compound & symmetry & functional & remark & net spin moment [μB per atom] & measured \\
\hline
Cu2MnAl Heusler alloy & Fm-3m & r²SCANh & - & 0.92 & saturation moment per atom = 1 μB (Heusler) \\
alpha′-NaV$_2$O$_5$ & - & DFT (PBEsol) & in its own antiferromagnetic order & 0.00 & - \\
hexagonal FeGe & P6/mmm & revTPSS & in its own antiferromagnetic order & 0.00 & FeGe (cubic B20, P213): saturation moment per atom = 0.5 μB \\
orthorhombic DyFeO$_3$ & - & DFT (PBEsol) & in its own antiferromagnetic order; 4f moments left out & 0.00 & - \\